When WMo2S6 (Cm) (+1.5% [010] uniaxial strain) is calculated with PBE+D3(BJ), the distance from tungsten to the furthest atom in its first coordination sphere is 2.413 Å and the average Poisson strain is -0.328 %.
When Ga4TeSeS2 (P3m1) (-2% biaxial strain in the (0001) plane) is calculated with r2SCAN+D3(BJ), the calculated electronic band gap is 0.5 eV.
We ran GGA-PBE on RbPb2PBr2 (P-6m2) ((0001) plane strained biaxially by -2%) (remark: without LO-TO splitting) and found that its maximum zone-center phonon frequency (no LO-TO splitting) is 215 1/cm.
When TiCoGa5 (P4/mmm) (+2% uniaxial strain along [001]) is calculated with PET-OMAD-S (machine-learned potential), the atomic volume is 15 Å³ per atom.
We ran vdW-DF2 on nickel disilicide (Fm-3m) and found that its atomic volume is 15 Å³ per atom. Experiment gives NiSi2 (Fm-3m) a volume of 13.17 Å³/atom (diffraction).
When RuCo2Cu (C2/m) (+3.6% [010] uniaxial strain) is calculated with GGA-PBEsol (remark: not the ground state), the unit-cell edge length a is 8.315 Å, the b is 2.620 Å, the c-axis lattice parameter is 4.309 Å, the density ρ is 10.19 g/cc, the average distance from each atom to its closest neighbor is 2.497 Å and the minimum distance from Ru to its nearest neighbors is 2.498 Å.
We ran PET-OMat-S (machine-learned potential) on NaBiSe2 (R-3m) and found that its atomic volume is 28 Å³ per atom.
We ran GGA-PBEsol on fcc gold and found that its C44 is 36.62 GPa, its ν (Hill average) is 0.434, its longitudinal sound speed in the polycrystalline material is 3.299 km s⁻¹, its isotropic aggregate V_S is 1.129 km s⁻¹ and its Θ_D (elastic) is 148.8 K. In the lab, it shows a C44 of 42 GPa (cubic, single crystal, 296.5 K), a Poisson's ratio of 0.42 (fcc), a longitudinal speed of sound of 3200 m/s (typical value), a transverse speed of sound of 1.19 km/s (polycrystal) and a Debye temperature of 165 K (fcc).